formula & symmetry & case & functional & remark & result & expt. \\
\hline
Ti$_{4}$Mn & I4/m, No. 87 & - & PBEsol & - & DOS within ~0.2 eV of E$_{F}$ 1.184 states/eV per atom; Hill-averaged shear modulus G$_{H}$ 50.03 GPa; modulus of elasticity (Hill average) 133.5 GPa; single-crystal elastic constant C11 202.1 GPa; single-crystal elastic constant C12 103.1 GPa; single-crystal elastic constant C13 82.42 GPa & - \\
Sr$_{2}$ZnNSb & P2$_{1}$/m, No. 11 & - & SevenNet-0 (machine-learned potential) & - & bulk modulus 38 GPa & - \\
SnSi$_{4}$C & Imm2, No. 44 & biaxial ε$_{∥}$ = -1.2%, (001) plane & r2SCAN & - & atomic volume 18 A^3/atom & - \\
Ta$_{3}$Tl$_{2}$S$_{6}$ & R32, No. 155 & - & PET-MAD-S 1.6 (machine-learned potential) & without LO-TO splitting & highest-frequency Γ mode without LO–TO splitting 368 cm-1 & - \\
TaMoN & P4/nmm, No. 129 & - & r2SCAN & - & bulk modulus 322 GPa & - \\
MoSe$_{3}$ & Imma, No. 74 & - & WC & - & atomic volume 22 A^3/atom & - \\
Hg4SSe3 & C2/m & - & r2SCAN & doubtful & E$_{f}$ -0.1 eV per atom & - \\
ZnInGaSe$_{2}$Te$_{2}$ & C2, No. 5 & - & r2SCAN & - & atomic volume 29 A^3/atom & - \\
AlPd$_{3}$ & Pm$\bar{3}$m, No. 221 & - & PBEsol & - & ρ 10.08 g/cm^3; average nearest-neighbor distance 2.722 angstrom; lattice parameter a 3.850 angstrom; mean Al-site bond distance (CN = 12) 2.722 angstrom & - \\
SrSnS2 & Amm2 & - & rev-vdW-DF2 & - & atomic volume 25 A^3/atom & - \\
MgCd$_{2}$ZnSe$_{4}$ & P$\bar{4}$2m, No. 111 & - & r2SCAN & - & reciprocal of the direction-averaged inverse hole effective mass 0.337 m0; Hill-averaged shear modulus G$_{H}$ 18.52 GPa; modulus of elasticity (Hill average) 49.89 GPa; single-crystal elastic constant C11 69.41 GPa; single-crystal elastic constant C12 46.99 GPa & - \\
CaTa$_{2}$O$_{6}$ & C2/m, No. 12 & - & vdW-DF-C09 & - & atomic volume 14 A^3/atom & CaTa2O6 (Pnma): volume = 12.41 Å³/atom (diffraction) \\
CoPd$_{2}$PtGe$_{8}$ & C2, No. 5 & - & PET-OMat-S (machine-learned potential) & without LO-TO splitting & highest-frequency Γ mode without LO–TO splitting 233 cm-1 & - \\
Co2Cu4Al5In3 & C2 & - & PBEsol & - & mean Co-site bond distance (CN = 10) 2.584 angstrom & - \\
Pt$_{7}$Cu & Fm$\bar{3}$m, No. 225 & biaxial ε$_{∥}$ = +2%, (001) plane & r2SCAN & - & atomic volume 15 A^3/atom & unstrained Pt7Cu (Fm-3m): volume = 14.77 Å³/atom (diffraction) \\
BaCa$_{2}$Cu$_{2}$Si$_{2}$ & R$\bar{3}$m, No. 166 & - & r2SCAN & - & DOS within ~0.2 eV of E$_{F}$ 0.539 states/eV per atom & - \\